Calculated properties

With GGA-PBEsol, we obtain for Sr2PdO4 (Pbam) (remark: without LO-TO splitting) a highest zone-center phonon frequency of 561 cm-1.
Calculations on a (0001) slab of V (thickness ≈ 11 Å, Mn substituted for the outermost V) with GGA-PBEsol yield a density of states within about 0.2 eV of the Fermi level of 1.374 states/eV per atom.
Calculations on CdZn2S3 (Imm2) with HSE06 hybrid DFT yield a computed widest gap near the Fermi level of 2.767 eV and a computed gap between filled and empty levels of 2.767 eV.
Calculations on Pb_Ag in monoclinic CsAgTeS3 (P21/c, monoclinic) (1 out of 4) with PET-OMat-S (machine-learned potential) yield a substitution energy of 0.10 eV.
With r2SCAN meta-GGA, we obtain for the (101) surface of TiV3 (P4/nmm) (8.7 Å film) a surface energy of 2.50 J/m2.
Calculations on neutral Vac_Zr (site 3 of 3) in monoclinic Zr3Ta5C8 (Cm, monoclinic) (calculated in a cell of 48 atoms) with rMS-RPBEl yield a density of states within about 0.4 eV of the Fermi level of 0.270 states/eV per atom.
With PET-OMAD-S (machine-learned potential), we obtain for cubic Hf3NbRh12 (Im-3m, cubic) a shear modulus (Hill average) of 118.4 GPa, a Young's modulus (Hill average) of 302.9 GPa, a highest zone-centre vibration of the computed cell of 213.3 cm⁻¹, an energy of mixing from NbRh3 and HfRh3 in the Pm-3m structure of -6.733 meV/atom, a Poisson's ratio (Hill average) of 0.279 and a longitudinal speed of sound in a polycrystal of 5.399 km/s.
With r2SCAN meta-GGA, we obtain for trigonal La3Al4Si6 (P-3m1, trigonal) a density of states within about 0.4 eV of the Fermi level of 0.330 states/eV per atom.
With HSE06 hybrid DFT, we obtain for neutral Ga_In in famatinite-type In0.25Ga0.75N (calculated in a cell of 32 atoms) a computed widest gap near the Fermi level of 2.224 eV and a computed gap between filled and empty levels of 2.224 eV. As measured, In0.25Ga0.75N (alloy, wurtzite, P63mc) has a band gap of 2.71 eV (film, spectroscopic ellipsometry).
Calculations on orthorhombic CdHg4SeS3Te (C222, orthorhombic) with r2SCAN+D3(BJ)-ATM (remark: doubtful: it includes the strain energy of another functional's geometry) yield a formation energy of -0.33 eV/atom.
With TM, we obtain for neutral I_Bi in tetragonal YbBi2O4I (P4/mmm, tetragonal) (32-atom cell, chemical potentials of the pure elements) (remark: doubtful: it includes the strain energy of another functional's geometry) a formation energy of 0.23 eV.
With r2SCAN+D3(BJ), we obtain for neutral Vac_S (next to 2 Sn and 1 Ti) in monoclinic TiSnTaS6 (Cm, monoclinic) (calculated in a cell of 27 atoms) a mean outward shift of the defect site's first shell of neighbours of 0.011 Å and a largest shift of a host atom of 0.432 Å.
With SevenNet-0 (machine-learned potential), we obtain for neutral Vac_Ge (next to 1 C) in monoclinic Ge2Si2C (Cm, monoclinic) (50-atom cell, chemical potentials of the pure elements) a formation energy of 1.15 eV.
Calculations on La_Nb in rhombohedral LiNbO3 (R3c, rhombohedral) (1 out of 8) with r2SCAN meta-GGA yield a substitution energy of 4.56 eV.
Calculations on Cd5Hg3O8 (P1) with N12 (remark: doubtful: it includes the strain energy of another functional's geometry) yield an energy of mixing from HgO and CdO in the Pnma structure of 18.79 meV/atom.
Calculations on a (11-20)-oriented surface of trigonal LaAu2ZnAl2 (P-3m1, trigonal) (8.8 Å thick layer) with v2-sregTM yield a work function of 4.01 eV.
With GGA-PBEsol, we obtain for a (100) slab of V2MoAu (about 9 Å thick, orientation given in the ordered crystal's axes, with copper in place of the outermost gold) a computed band gap of 0.00 eV.
Calculations on neutral Vac_Cs in trigonal Cs2LiCrI6 (P-3m1, trigonal) (30-atom cell, chemical potentials of the pure elements) with GGA-PBEsol yield a formation energy of 4.02 eV.
With HSE06 hybrid DFT, we obtain for neutral Vac_As (8-fold site) in monoclinic RbK3Cu2As2 (Pm, monoclinic) (calculated in a cell of 32 atoms) a computed gap between filled and empty levels of 0.313 eV, a net spin moment of the cell of 1 μB and a largest spin moment on one atom of 0.049 μB.
With PET-OMat-S (machine-learned potential), we obtain for monoclinic BaSn2Te3 (C2/c, monoclinic) a volume of 37.8 Å³/atom.
With GGA-PBEsol, we obtain for Ta_Mg in spinel Mg2VO4 (1 out of 8) a substitution energy of 1.73 eV.
With AM05, we obtain for neutral H_i in tetragonal CsKPdH4 (I-4m2, tetragonal) (calculated in a cell of 56 atoms) a net spin moment of the cell of 1 μB and a largest spin moment on one atom of 0.311 μB.
With r2SCAN meta-GGA, we obtain for monoclinic Ta3VFe4P4 (Pm, monoclinic) a mean distance from V to its 15 nearest neighbours of 2.759 Å and a mean distance from Ta to its 15 nearest neighbours of 2.786 Å.
With HSE06 hybrid DFT, we obtain for Mn_Ta in tetragonal TaNb2Al (P4/mmm, tetragonal) (1 out of 8) a density of states within about 0.4 eV of the Fermi level of 0.546 states/eV per atom.
With GGA-PBEsol, we obtain for neutral Vac_Hf in rhombohedral Hf2CSn (R-3m, rhombohedral) (calculated in a cell of 28 atoms) a density of states within about 0.4 eV of the Fermi level of 0.336 states/eV per atom.
Calculations on monoclinic CaSnP2O8 (C2/m, monoclinic) with GGA-PBEsol yield a mean electron effective mass of 0.66 m_e.
Calculations on a neutral vanadium antisite on the molybdenum site (next to 6 Te) in trigonal Mo2V2S5Te3 (P3m1, trigonal) (calculated in a cell of 36 atoms) with r2SCAN+rVV10 yield a density of states within about 0.4 eV of the Fermi level of 0.338 states/eV per atom, a spin polarisation near the Fermi level of -16.78 %, a net spin moment of the cell of 7.186 μB and a largest spin moment on one atom of 1.141 μB.
With HSE06 hybrid DFT, we obtain for a (110)-oriented surface of tetragonal RhAg3Zn4 (P4/mmm, tetragonal) (8.6 Å thick layer) a work function of 4.54 eV.
With TASK, we obtain for orthorhombic C2N2H5Cl (Cmc21, orthorhombic) (remark: doubtful) a hole mass (harmonic mean over directions) of 7.902 m_e.
With r2SCAN meta-GGA, we obtain for a (110)-oriented surface of tetragonal MnFe2Ni2 (P4/mmm, tetragonal) (3.5 Å thick layer) a mean distance to the nearest neighbour of 2.429 Å, a distance between the film's outermost nuclei of 2.168 Å and a shortest distance between two atoms of 2.382 Å.
With r2SCAN meta-GGA, we obtain for In_Ta (7-fold site) in orthorhombic Ta3B4 (Immm, orthorhombic) (doped with 16.7% indium) a lattice constant a of 3.092 Å, a lattice constant b of 3.358 Å, a lattice constant c of 14.26 Å, a mean distance from the doped site to its 7 nearest neighbours of 2.522 Å and a change in volume per atom of 2.673 %.
With r2SCAN+D3(BJ), we obtain for neutral Vac_O (site 4 of 4) in monoclinic O2I (P21/c, monoclinic) (calculated in a cell of 24 atoms) a mean outward shift of the defect site's first shell of neighbours of -0.170 Å and a largest shift of a host atom of 0.175 Å.